[GW (G₀W₀@PBE)] MgZn2O3 (I-4m2): calculated smallest direct gap = 2.979 eV [measured: MgZn2O3 (alloy, P63mc): band gap 3.99 eV (film, optical transmission)]
[PBEsol+DMFT] VCr2CdO6 (R3, No. 146), uniaxial [11-20] strain of +2%: largest paramagnetic-state d-shell local moment at long times = 2.911 Bohr magnetons, largest instantaneous d-shell magnetic moment = 3.057 Bohr magnetons
[PET-OMat-S+D3(BJ) (machine-learned potential)] Zr2TiS5Se (Cm, No. 8): mean atomic volume = 21 Å3/atom
[GGA-PBEsol] Sn2CuCo2Ni (Immm, No. 71): E_f = 0.0 eV/atom
[DFT-LDA] K2TeAt6 (I4/m, No. 87) (remark: doubtful): harmonic mean of the directional hole effective masses = 0.634 m₀
[rev-vdW-DF2] GaAlNBi (Pmn21, No. 31), +3.6% biaxial strain parallel to (010) (remark: doubtful): energy difference ΔE with respect to the unstrained lattice = 21.37 meV/atom
[PBEsol+D3] nitrogen (N) (P63/mmc, No. 194) (remark: doubtful): harmonic mean of the directional hole effective masses = 3.378 m₀
[GGA-PBEsol] CuAl2PSe2 (I-4m2): calculated smallest direct gap = 0.906 eV